Simulation summary

Calculations on tetragonal CrFe2Pd2 (I4/mmm) with optB88-vdW (remark: doubtful) yield a net moment of 0.67 μB/atom.

With r2SCAN meta-GGA, we obtain for orthorhombic yttrium indate a static permittivity of 35.3. As measured, YInO3 (hexagonal, P63cm) has a static permittivity of 10 (298 K, impedance analysis).

With DFT-LDA, we obtain for FeMn4 (I4/m) (remark: not the ground state; doubtful) an energy of formation of 0.01 eV/atom.

Calculations on InGa3PSb3 (P3m1) with PET-OMat-S (machine-learned potential) yield an energy of formation of -0.11 eV/atom.

Calculations on monoclinic In3AlSb3As (Cm) (uniaxial strain ε = -1% along [100]) with r2SCAN meta-GGA yield a lattice constant a of 8.872 Å, a lattice constant b of 8.982 Å, a lattice constant c of 7.738 Å, a density of 5.318 g/cm³, a mean distance to the nearest neighbour of 2.624 Å and a shortest distance from As to its first shell of neighbours of 2.480 Å.

Calculations on CdLa3O (Pm-3m) with optB88-vdW (remark: doubtful) yield a density of states within about 0.2 eV of the Fermi level of 0.677 states/eV per atom.

With HSE06 hybrid DFT, we obtain for cubic HgNi (Pm-3m) ((001) in-plane biaxial strain of -2.25%) (remark: without LO-TO splitting) a top optical phonon of 187 cm-1.

Calculations on Mg3NbIr4 (P4/mmm) with rev-vdW-DF2 (remark: doubtful: it includes the strain energy of another functional's geometry) yield an energy of formation of -0.41 eV/atom.

Calculations on hexagonal CaAuAl (P-62m) (lattice fixed to that of CaCuAl) with DFT-LDA yield a density of states within about 0.2 eV of the Fermi level of 0.572 states/eV per atom.

Calculations on orthorhombic MgTiZnGa (Pmmm) with r2SCAN meta-GGA yield a lattice constant a of 3.823 Å, a lattice constant b of 4.011 Å, a lattice constant c of 4.173 Å, a density of 5.380 g/cm³ and a mean distance to the nearest neighbour of 2.770 Å.

Calculations on beta-trigermanium tetranitride (P63/m) (shear strain of +3.6% between the [1-100] and [11-20] directions) with HSE06+BSE yield a refractive index at 589 nm with excitons of 2.217. Experimentally, unstrained Ge3N4 (Fd-3m) has a refractive index of 2.4 (Brillouin scattering combined with laser ultrasonics).

Calculations on tetragonal ordered Cs1.5Rb0.5S (P-4m2) (at p = 0.5 GPa) with r²SCAN+D3(BJ)-ATM yield a volume of 41.8 Å³/atom.

With PET-OMat-S (machine-learned potential), we obtain for orthorhombic InAl2NP2 (Imm2) (remark: without LO-TO splitting) a top optical phonon of 694 cm-1.

Calculations on monoclinic Ag3NbS2TeSe (Cm) ((001) in-plane biaxial strain of -2%) with r2SCAN meta-GGA (remark: without LO-TO splitting) yield a top optical phonon of 391 cm-1.

With r2SCAN meta-GGA, we obtain for tetragonal beryllium monosulfide (BeS) (P42/mnm) ((001) in-plane biaxial strain of +1.5%) a lowest optical phonon at the zone centre (negative if imaginary) of 81.86 cm⁻¹, a mean lattice thermal conductivity at 300 K of 58.58 W/(m K), a lattice thermal conductivity across the c axis at 300 K of 46.56 W/(m K), a lattice thermal conductivity along the c axis at 300 K of 82.61 W/(m K) and a mean lattice thermal conductivity at 300 K with a single isotope of each element of 60.90 W/(m K).

With r²SCAN+rVV10, we obtain for rhombohedral Li4SrSb2 (R-3m) a volume of 23.0 Å³/atom.

Calculations on rhombohedral HgCd4STe4 (R3m) ((0001) in-plane biaxial strain of +1.6%) with r²SCAN+SOC yield a volume of 33.8 Å³/atom.

With r2SCAN meta-GGA, we obtain for tetragonal MnIn (P4/mmm) (remark: doubtful) a volume of 18.6 Å³/atom.

With PET-OMat-S (machine-learned potential), we obtain for orthorhombic ordered Sn0.5Ge0.25Si0.25 (Pmm2) (remark: without LO-TO splitting) a top optical phonon of 325 cm-1.

With GW (G₀W₀@r²SCAN), we obtain for α-SnSe (Pnma) (+0.8% uniaxial strain along [100]) a computed band gap of 1.05 eV. Experimentally, unstrained SnSe (Pnma) has a band gap of 0.9 eV (indirect).

Calculations on rhombohedral In4AlAs4Sb (R3m) with DFT (PBEsol) yield an elastic constant C44 of 22.64 GPa, a Poisson's ratio (Hill average) of 0.300, a Vickers hardness (empirical estimate) of 3.784 GPa, a longitudinal speed of sound in a polycrystal of 4.060 km/s, a transverse speed of sound in a polycrystal of 2.169 km/s and an elastic Debye temperature of 236.7 K.

Calculations on Sr2Zn2O2SeTe (P3m1) with r²SCAN+D4 (remark: doubtful: it includes the strain energy of another functional's geometry) yield an energy of formation of -1.93 eV/atom.

With mBEEF, we obtain for K2AcSbS4 (P2/m) a volume of 28.8 Å³/atom.

Calculations on orthorhombic yttrium monoaluminate (YAlO3) (Imma) (-3% [100] uniaxial strain, lateral dimensions fixed) with DD-r²SCANH+SOC yield a computed band gap of 7.23 eV.